zirconium diselenide in No. 164 / HSE06+D3 / calculated min. direct gap 1.56 eV / density ρ 5.81 g cm⁻³ / energy relative to the most stable decomposition products -86 meV atom⁻¹; vs measured: smallest direct gap = 1.61 eV, density = 5.47 g/cm³
Fe5Ir in No. 164 / r2SCAN, with independent particles / imaginary part of the film's refractive index at 193 nm 1.97 / optical constant n of the film at a wavelength of 193 nm 1.14 / thickness needed to block 193 nm light to OD 3 57 nm
Au8GeS6 in No. 33, (1 0 0) surface / r2SCAN / valence band maximum below the vacuum level 5.55 eV
HgS in P63mc / r2SCAN / bulk modulus 58 GPa; vs measured: HgS (α (cinnabar), P3121): bulk modulus = 19.4 GPa (298 K)
TlFe2Cl6 in No. 162, (10-12) surface / r2SCAN / γ_surf 0.10 J m⁻²
TiP-type zirconium monoarsenide / r2SCAN / r2SCAN resistivity of a square wire of width 8 nm at room temperature, including any spin-orbit correction 55.4 μΩ-cm / Drude relaxation time at room temperature (r2SCAN, with any spin-orbit correction) 15.2 fs / electrical resistivity due to phonon scattering at 77 K in the Ziman approximation, using r2SCAN with any correction for spin-orbit interaction 5.29 μΩ-cm / r²SCAN intraband plasma frequency with spin-orbit coupling correction, if any 2.95 eV / phonon-limited TCR at room temperature (r2SCAN, including any SOC correction) 0.366 % per K / resistivity anisotropy ρ_max/ρ_min 1.61
Sc3FeC4 in Immm / r2SCAN+DMFT at 600 K with a fixed double counting, paramagnetic, with an assumed rate for phonons (remark: with mostly assumed scattering) / ρ(T = 600 K) calculated within DMFT 79 μΩ-cm / thermopower at 600 K from DMFT -15.9 μV K⁻¹
ThCu6Al6 in No. 71 / r2SCAN / calculated Eg 0.00 eV
CrB-type HfAl in Cmcm / r2SCAN / intermediate principal plasma energy normalized to the largest 0.58 / α_sol (flat surface) 46 % / luminous transmittance in daylight (10 nm film) 27 % / plasmonic figure of merit −ε′/ε″ at 250 nm 0.14 / reflectance at 250 nm 47 % / polarization contrast in reflectance at 250 nm 15 points
LiTlZnSe2 in No. 156 / r2SCAN / atomic volume 24.0 Å3/atom
copper metavanadate in No. 2 / HSE06 with independent particles / Abbe number from the HSE06 band structure 19.4 / electronic dielectric constant ε∞ (HSE06, IPA) 4.24 / HSE06 absorption coefficient at 193 nm 65.61 per μm
ε-InSe in P-6m2 / AMSET without the carriers' screening of phonons (r2SCAN's bands fitted to HSE06's, with spin-orbit coupling) / ratio of POP to total scattering rate for holes in the pristine crystal at T = 600 K 90 % / AMSET p-type PF_best/PF_worst at 600 K and the optimal doping for the best axis 4.8 / AMSET best-axis power factor S²σ at optimal hole doping at 600 K 15.4 μW/(cm K²) / electrical conductivity σ computed with AMSET for 10¹⁹ cm⁻³ hole doping at 600 K 45 S/cm / hole drift mobility μ computed using AMSET at a carrier density of 10¹⁹ cm⁻³ and 600 K 28 cm² V⁻¹ s⁻¹
cementite-type tricobalt carbide / r2SCAN / atomic volume 9.0 Å3/atom
AgMg2GaS4 in No. 121, temperature: 900, phases: crystal / r2SCAN / AIMD crystal volume at 900 K 22.64 Å3/atom
HgSnAs2 in No. 122 / HSE06+D3 / magnetic moment 0.00 μB per atom
U2RuC2 in No. 139 / r2SCAN / atomic volume 14.9 Å3/atom